Computed values

| Crystal | Space group | Case | Functional | Remark | Result | lab value |
|---|---|---|---|---|---|---|
| SrMg(CO3)2 | R-3c | - | r²SCAN | - | volume 11.5 Å³/atom | - |
| In₂Mn | P4/mmm | - | r²SCAN | - | largest atomic moment 3.70 μB; magnetisation 0.00 T; size of the spin polarisation at Fermi level 0.0 %; lead of parallel spins over the best other order -70.3 meV per magnetic atom | - |
| Cu₂CsCl₃ | Cmcm | - | HSE | - | calculated band gap 3.57 eV | Cu2CsCl3 (Cmcm): optical gap = 4.33 eV (film, 90 K, optical absorption) |
| NiPt | Pnma | - | GGA-PBE | - | largest atomic moment 0.78 μB; magnetisation 0.49 T; size of the spin polarisation at Fermi level 74 %; lead of parallel spins over the best other order 32 meV per magnetic atom | Ni0.5Pt0.5 (alloy, Fm-3m): ordered moment = 0.28 μB (for Ni, magnetic diffuse neutron scattering), saturation moment per atom = 0.22 μB (average moment per atom) |
| Pr2ZrTiAs2 | P-4m2 | - | r²SCAN | 4f moments left out | net magnetic moment 0.04 μB/atom | - |
| ordered Hg₀.₂Zn₀.₈Te | I4̄ | - | HSEsol | - | net magnetic moment 0.00 μB/atom | - |
| Ta₂Ti₅B₁₀N₂ | R3̄m | - | r²SCAN | - | volume 8.9 Å³/atom | - |
| AcVO3 | Pm-3m | - | r²SCAN+U | - | calculated band gap 0.44 eV | - |
| Ir₂MnSe₄ | Fd3̄m | - | r²SCAN+rVV10 | - | largest atomic moment 4.16 μB; magnetisation 0.00 T; lead of parallel spins over the best other order -59 meV per magnetic atom | - |
| RuYCa₂O₆ | Cmc2₁ | bands: r2scan | r²SCAN | - | width W of the frontier d bands 1.05 eV; strongest hopping in the frontier d bands 0.150 eV; spread of the frontier d orbitals' levels 0.55 eV | - |
| PtPdBr₄ | R3̄ | - | r²SCAN+rVV10 | - | formation energy -0.28 eV/atom | - |
| UCaF₆ | Amm2 | - | r²SCAN+U | - | density 6.49 g/cm³ | - |